First-principles data

In the lab, In2O3 (R-3c) shows a volume of 12.61 Å³/atom (diffraction).
Q: What does r2SCAN give for corundum-type In2O3 [R-3c]?
A: The volume is 12.8 Å³/atom.

Task: estimate the PBE result for Se substituting for N (site 4 of 6) in InAlN2 [P3m1] (1 in 18).
Answer: lattice constant a 3.372 Å, lattice constant c 16.82 Å, mean distance from the doped site to its 4 nearest neighbours 2.582 Å and change in volume per atom 4.087 %

Q: What does PBE+D3(BJ) give for a neutral S antisite on the Se site (S_Se) (site 1 of 2) in Pt₃Se₄S₂ [#146] (36-atom host supercell, chemical potentials taken from the elemental phases)?
A: The formation energy is -0.10 eV.

Task: estimate the revPBE result for a (001) film of AuSn4 (about 10 Å thick).
Answer: work function 4.21 eV